Computed values

formula  symmetry  system  observed  method  remark  result
zinc blende mercury selenide  -  -  highest zone-centre phonon = 133 cm⁻¹ (90 K, Raman scattering)  Stillinger-Weber (force field)  without LO-TO splitting  highest optical phonon frequency at Γ 216 cm⁻¹
Mo16AgAu  C2/m, No. 12  uniaxial strain ε = +0.8% along [100]  -  r²SCAN  -  volume 15.9 Å³ per atom
LiRuS3  R-3, No. 148  -  -  r²SCAN  -  lattice parameter a 6.261 Å; lattice constant c 15.27 Å; ρ 3.924 g/cc; ⟨dNN⟩ 2.365 Å
BiTe (bismuth monotelluride)  Fm-3m, No. 225  +1.5% biaxial strain parallel to (001), zero out-of-plane strain  -  WC  -  density of electronic states g(E) within roughly 0.2 eV on either side of the Fermi level 0.789 states/eV per atom; average band velocity magnitude at EF 11.67 10⁵ m/s; strain energy per atom 6.118 meV/atom; mean in-plane stress σ∥ (positive = tensile) 2.011 GPa
ScRuCuSn  F-43m, No. 216  -  -  PBEsol+DMFT  -  maximum long-time d-shell magnetic moment in the paramagnetic phase 0.174 μ_B; maximum instantaneous local moment of a d shell 1.441 μ_B; quasiparticle mass enhancement 1/Z 1.126
Ru4CoPt3Al8  I4/mmm, No. 139  -  -  PET-OMat-S (machine-learned potential)  -  enthalpy of formation -0.86 eV per atom
RuGeO4  Cmmm, No. 65  -  -  PET-OMAD-S (machine-learned potential)  without LO-TO splitting  highest optical phonon frequency at Γ 735 cm⁻¹
Sc3IrO6  R-3, No. 148  biaxially strained by -1% in the (0001) plane  -  GGA-PBEsol  -  strain energy per atom 1.530 meV/atom; mean in-plane stress σ∥ (positive = tensile) -2.015 GPa
BaMgAl3  I-4m2  -  -  r²SCAN  -  elastic tensor component C33 87.33 GPa; elastic tensor component C44 47.86 GPa; Poisson's ratio from the Hill-averaged bulk and shear moduli 0.200; polycrystalline longitudinal sound velocity 5.483 km s⁻¹; polycrystalline transverse sound velocity 3.358 km s⁻¹; Debye temperature from elastic wave velocities 376.8 K
Zn3N2 (zinc nitride)  I4/mmm, No. 139  in the unit cell of Mn3N2  -  r²SCAN  -  density of electronic states g(E) within roughly 0.2 eV on either side of the Fermi level 0.240 states/eV per atom
C6H14N2Te10  P-1, No. 2  -  -  r2SCAN+D4  -  volume 17.9 Å³ per atom
Ti2CrIr2NiIn2  P-4m2, No. 115  -  -  GGA-PBEsol  -  volume 15.0 Å³ per atom